First-principles data

| Crystal | Symmetry | Case | Method | Result | measured |
|---|---|---|---|---|---|
| B2NP | P3m1 | - | PBE0 | calculated band gap E_g 1.75 eV | - |
| β-CN2Sr | - | biaxial ε_∥ = -1.6%, (0001) plane | DFT-PBEsol | (0001) out-of-plane strain 1.073 % | - |
| C3HfZr2 | P-3m1 | - | DFT-PBEsol | density of states N(E) averaged over approximately E_F ± 0.2 eV 0.148 states/eV per atom; direction-averaged Drude plasma frequency 3.270 eV; Drude ħω_p (c-axis component) 3.312 eV; directionally averaged resistivity–mean free path product 30.59 10⁻¹⁶ Ω m²; basal-plane ρλ 31.07 10⁻¹⁶ Ω m²; c-axis resistivity–mean free path product 29.66 10⁻¹⁶ Ω m² | - |
| ordered Ta0.5Nb0.5C | P-6m2 | - | DFT-PBEsol | density of states N(E) averaged over approximately E_F ± 0.2 eV 0.807 states/eV per atom; avg. Fermi velocity v_F 3.423 10⁵ m/s; shear modulus (VRH average) 125.3 GPa; Young's modulus (Voigt–Reuss–Hill average) 329.8 GPa; single-crystal elastic constant C11 503.0 GPa; single-crystal elastic constant C12 187.5 GPa | - |
| sphalerite (SZn) | - | biaxial ε_∥ = +0.8%, (001) plane | HSE06@PBE | calculated direct band gap 3.348 eV | unstrained SZn (sphalerite, F-43m): band gap = 3.54 eV (298 K) |
| antifluorite Li2Se | Fm-3m | - | DFT-PBEsol | CBM effective mass 0.37 mₑ | - |
| Ni2ScSn | Fm-3m | constrained to the ScNi2Ga lattice | DFT-PBEsol | average nearest-neighbour interatomic distance 2.581 angstrom; avg. NN distance at the Sn site (8 neighbors) 2.581 angstrom | - |
| AlB2-type B2Ta | - | - | DFT-PBEsol | basal-plane ρλ 5.777 10⁻¹⁶ Ω m²; c-axis resistivity–mean free path product 5.560 10⁻¹⁶ Ω m² | - |
| BaHg3Sr2 | P-3m1 | - | DFT (LDA) | density of states N(E) averaged over approximately E_F ± 0.4 eV 0.646 states/eV per atom; energy of mixing ΔE_mix (reference states: SrHg and BaHg, both in space group Pm-3m) 7.046 meV atom⁻¹ | - |
| MoP | P-6m2 | at 4 GPa | DFT-PBEsol | lattice parameter a 3.187 angstrom; c lattice constant 3.164 angstrom; ρ_calc 7.575 g/cm³; average nearest-neighbour interatomic distance 2.426 angstrom; minimum distance from Mo to its nearest neighbors 2.426 angstrom; longest center-to-vertex distance in the Mo coordination polyhedron 2.426 angstrom | MoP (P-6m2) at ambient pressure: density = 7.34 g/cm³; MoP (hP2, P-6m2) at ambient pressure: a = 3.23 Å |
| wurtzite ZnO | P63mc | -0.75% biaxial strain in the (0001) plane | DFT-PBEsol | harmonic mean of the directional hole effective masses 0.409 mₑ; shear modulus (VRH average) 38.78 GPa; Young's modulus (Voigt–Reuss–Hill average) 107.2 GPa; single-crystal elastic constant C11 204.5 GPa; single-crystal elastic constant C12 130.0 GPa | unstrained ZnO (P63mc): shear modulus = 45.6 GPa (polycrystal, 298 K), Young's modulus = 129 GPa (approximate, value used for microwire); unstrained ZnO (hexagonal, P63mc): C11 = 207 GPa (single crystal, 293 K, ultrasonic); unstrained ZnO (wurtzite, P63mc): hole mass = 0.59 m_e (single value), C12 = 117.7 GPa (298 K) |
| CaMg3O4 | Pm-3m | - | HSE03 | calculated band gap E_g 5.01 eV | - |
| C54 Si2Ti | - | ε_[010] = +0.75%, uniaxial | DFT-PBEsol | lattice parameter a 4.755 angstrom; unit-cell parameter b 8.239 angstrom; c lattice constant 8.502 angstrom; ρ_calc 4.149 g/cm³; average nearest-neighbour interatomic distance 2.524 angstrom; minimum distance from Si to its nearest neighbors 2.517 angstrom | Si2Ti (Fddd): a = 4.8, b = 8.268, c = 8.552 Å (diffraction, on the paper's own axes); unstrained Si2Ti (Fddd): density = 4.13 g/cm³ (pycnometry) |
| ordered Ge0.25Si0.75 | P3m1 | - | DFT (r2SCAN) | calculated band gap E_g 0.59 eV | - |
| fluorite-type F2Hg | - | - | DFT (r2SCAN) | lattice parameter a 5.561 angstrom; ρ_calc 9.216 g/cm³; average nearest-neighbour interatomic distance 2.408 angstrom; minimum distance from F to its nearest neighbors 2.408 angstrom; longest center-to-vertex distance in the F coordination polyhedron 2.408 angstrom | a = 5.54 Å (fluorite type) |
| Nowotny–Juza AsLiMg | - | - | PBEsol+D3 | atomic volume 19.2 Å3/atom | - |